| Formula | Symmetry | System | Method | Remark | Result | measured |
|---|---|---|---|---|---|---|
| Sb4SSe3Te2 | Cm | sheet, 1 layer | rev-vdW-DF2 | doubtful | ionisation energy 5.84 eV | - |
| ZrInC2 | P2/m | - | MS2 | - | D(E) averaged from about 0.4 eV below to about 0.4 eV above EF 0.434 states/eV per atom | - |
| cubic perovskite strontium zirconate | - | - | rigid-ion Morse (force field) | - | cell volume per atom 14.4 Å^3/atom | SrZrO3 (Pnma): volume = 13.79 Å³/atom (diffraction) |
| beta-germanium nitride | - | - | PBE | - | calculated E_gap 2.14 eV | - |
| cubic cadmium oxide | Fm-3m | (110) face, 20.3 Å film | PBEsol | - | WF 5.03 eV | - |
| rh-indium oxide | - | (0001) face, 7.3 Å film | PBEsol | - | ionisation energy 6.74 eV | In2O3 (Ia-3): ionisation energy = 8.15 eV |
| Cu2Sb-type manganese aluminum germanide | P4/nmm | (100) face, 3.8 Å film | PBE | doubtful: it includes the strain energy of another functional's geometry | surface energy γ 1.31 J m-2 | - |
| tetragonal CdS2SeZn2 | I-4m2 | - | r²SCAN | - | formation energy -0.86 eV per atom | - |